First-principles data

At the GW (G₀W₀@r2SCAN) level, CsScSe2 (R-3m) shows a calculated band gap of 2.8 eV.
At the DFT-LDA level, Ti<sub>2</sub>SiSb<sub>3</sub> (No. 115) shows a density of states within about 0.2 eV of the Fermi level of 0.394 states/eV per atom.
According to WC, SrLaAg<sub>2</sub>Ga<sub>2</sub> (No. 164) (uniaxially strained by -1.2% along [11-20]) has a density of states within about 0.2 eV of the Fermi level of 0.937 states/eV per atom.
According to HSE, Hf<sub>2</sub>PdIn (No. 123) has a density of states within about 0.2 eV of the Fermi level of 0.608 states/eV per atom, a mean Fermi velocity of 4.454 10⁵ m/s, a shear modulus (Hill average) of 38.04 GPa, a Young's modulus (Hill average) of 103.2 GPa, an elastic constant C11 of 140.7 GPa and an elastic constant C12 of 106.9 GPa.
At the DFT-LDA level, Na2Bi2O2SSe (P4mm) (-0.75% uniaxial strain along [001]) shows a calculated band gap of 0.9 eV.
According to PET-OMat-S (machine-learned potential), c-BAs ([110]–[001] shear strain: +3.38%) has an energy relative to the unstrained cell of 6.667 meV/atom and a shear stress of 4.551 GPa.
According to GGA-PBEsol, Ag2CdGeS2TeSe (P1) has a shear modulus (Hill average) of 15.46 GPa, a Young's modulus (Hill average) of 42.14 GPa, a highest zone-centre vibration of the computed cell of 351.3 cm⁻¹, an energy of mixing from Ag2CdGeS2Te2 and Ag2CdGeS2Se2 in the C2 structure of 2.925 meV/atom, a Poisson's ratio (Hill average) of 0.362 and a longitudinal speed of sound in a polycrystal of 3.583 km/s.
At the DFT-LDA level, Na<sub>3</sub>AuI<sub>2</sub> (No. 139) shows a hole mass (harmonic mean over directions) of 1.189 m_e, a shear modulus (Hill average) of 9.66 GPa, a Young's modulus (Hill average) of 25.26 GPa, an elastic constant C11 of 35.27 GPa and an elastic constant C12 of 22.68 GPa.
According to r²SCAN, LaGa<sub>6</sub> (No. 123) has a density of 6.507 g/cm³, a mean distance to the nearest neighbour of 2.571 Å, a lattice constant a of 4.299 Å, a lattice constant c of 7.694 Å and a mean distance from the La site to its 16 nearest neighbours of 3.337 Å.
At the r²SCAN level, ZrScRh<sub>10</sub> (No. 12) (uniaxially strained by -1.5% along [100]) shows a volume of 15 Å³ per atom.
According to HSE, MnPd (No. 65) (remark: not the ground state; doubtful: it relaxed to a cell whose proportions differ from the given one's by over 8%) has a volume of 16 Å³ per atom. Measurements on MnPd (P4/mmm) find a volume of 14.84 Å³/atom (diffraction).
At the HSE level, SrCu<sub>2</sub>SiS<sub>3</sub>Se (No. 1) (remark: without LO-TO splitting) shows a top optical phonon of 521 cm⁻¹.
At the GGA-PBEsol level, AuSn<sub>2</sub>Sb (No. 166) shows a volume of 25 Å³ per atom.
At the r2SCANh level, KCdCl2Br (P4/mmm) shows a calculated band gap of 2.8 eV.
At the r²SCAN level, NaGaS2 (I-42d) shows a volume of 23 Å³ per atom.
According to HSE, HfCu<sub>4</sub>Zn (No. 216) has a Poisson's ratio (Hill average) of 0.284, a longitudinal speed of sound in a polycrystal of 4.723 km/s, a transverse speed of sound in a polycrystal of 2.595 km/s and an elastic Debye temperature of 359.1 K.